First-principles data

Formula & Space group & System & Method & Remark & Volume [Å³/atom] & measured \\
\hline
C$_{12}$H$_{4}$Br$_{4}$O$_{2}$ & P2$_{1}$/c, no. 14 & at a pressure of 6 GPa & HSE06+D3(BJ) & - & 11.6 & C12H4Br4O2 (P21/c) at ambient pressure: volume 14.55 Å³/atom (100 K, diffraction) \\
C$_{6}$H$_{4}$O$_{4}$ & P2$_{1}$/c, no. 14 & - & rVV10 & - & 9.7 & - \\
Ag2NiGeSe4 & I-4 & spins ferromagnetic & HSE06 & doubtful & 24.7 & - \\
InGaAs$_{2}$ & P3m1, no. 156 & ε$_{biax}$ = +0.8% in the (10$\bar{1}$0) plane & OFR2 & - & 25.5 & - \\
Y$_{2}$ScAlO$_{6}$ & R$\bar{3}$, no. 148 & - & PBEsol & - & 11.2 & - \\
Ru$_{4}$CoIr$_{7}$ & C2, no. 5 & -1.2% uniaxial deformation along [010] & r2SCAN & - & 13.6 & - \\
AgCd$_{2}$AlSe$_{4}$ & Fmm2, no. 42 & - & PET-MAD-S 1.6 (machine-learned potential) & - & 26.6 & - \\
Mg$_{2}$Hf$_{2}$SbAs & Cmcm, no. 63 & ε$_{biax}$ = -1% in the (001) plane & r2SCAN & - & 21.2 & - \\
HfNiSi$_{3}$ & P2/m, no. 10 & ε$_{biax}$ = -0.8% in the (100) plane & HSE06 & - & 14.5 & - \\
ScTe (scandium monotelluride) & P6$_{3}$/mmc, no. 194 & ε$_{biax}$ = +1.5% in the (10$\bar{1}$0) plane & PBEsol & - & 24.6 & unstrained ScTe (P63/mmc): volume 24.71 Å³/atom (293 K, diffraction) \\
B4P2NSb & P3m1 & - & PBEsol & - & 11.7 & - \\
RbAlF$_{4}$ (rubidium tetrafluoroaluminate) & P4/mbm, no. 127 & - & PET-OMat-S+D3(BJ) (machine-learned potential) & - & 14.1 & volume 13.74 Å³/atom (diffraction) \\